Calculated properties

crystal & space group & case & functional & remark & calculated E_gap [eV] & measured \\
\hline
C14H12O8S4 & P-1 & ε_[100] = +2.4%, uniaxial & DFT-r2SCAN & - & 1.0 & - \\
InAl3P2Sb2 & Cmm2 & - & DFT-HSE06 & - & 1.1 & - \\
RuAl2 & I4/mmm & -1.5% biaxial strain in the (100) plane & AM05 & - & 0.0 & unstrained RuAl2 (Fddd): band gap 0.3 eV (polycrystal, 95% dense, Arrhenius fit of resistivity above 500 K) \\
CrPt2Ga & P4/mmm & - & DFT-HSE06 & - & 0.0 & - \\
Pb7Se3Te4 & R3m & - & DFT-HSE06 & - & 1.0 & - \\
Sn5S3Se2 & Immm & - & DFT (LDA) & - & 0.0 & SnS0.60Se0.40 (alloy, Pnma): band gap 1.13 eV (nanostructure, diffuse reflectance) \\
C4H10NO5Re & Pca21 & pressure: 1.5 GPa & HSEsol+SOC & - & 5.2 & - \\
RhNiPt2Al4 & Imm2 & -2.4% uniaxial strain along [010], other dimensions held & HSEsol & - & 0.0 & - \\
TiNbCu8 & P4/m & - & DFT-HSE06 & - & 0.0 & - \\
Cu9Cd2Ge & P4/mmm & - & DFT (LDA) & - & 0.0 & - \\
BaAg2SnSe4 & P2 & - & BLYP & doubtful: the gap is so narrow that the bands may be crossed or inverted & 0.0 & BaAg2SnSe4 (I222): band gap 1.42 eV (298 K, diffuse reflectance) \\
Cu4In4Se7S & Imm2 & ε_[010] = -1.2%, uniaxial & SG4 & - & 0.0 & - \\
Cs4TlBi3 & Pmm2 & - & DFT-PBEsol & - & 0.0 & - \\
Zr4WC4 & I4/m & - & DFT-HSE06 & - & 0.0 & - \\
Ge3SiC4 & P-6m2 & - & evGW@r²SCAN & - & 2.2 & - \\
Sn2PSe2 & R-3m & - & rev-vdW-DF2 & - & 0.0 & - \\
WTiSeS3 & - & 2D sheet & DFT-HSE06 & - & 0.0 & - \\
Li3CeSb2 & P-3m1 & - & DFT-HSE06 & - & 0.2 & - \\
C3H3BrN2O3 & P21/m & -0.5% biaxial strain in the (100) plane & SCAN+rVV10 & - & 3.4 & - \\
Nb3Mn5Co3Zn & P3m1 & - & HSE12s & - & 0.0 & - \\
scheelite-type NaO4I & - & - & DFT-r2SCAN & - & 2.5 & - \\
Sr2ZrTiO6 & P4/mmm & - & DFT (LDA) & - & 1.8 & - \\
CaNiGa6 & P4/mmm & - & PBEsol+DMFT & - & 0.0 & - \\
BaMgAg2Nb2O8 & P-3 & - & DFT-r2SCAN & - & 2.9 & - \\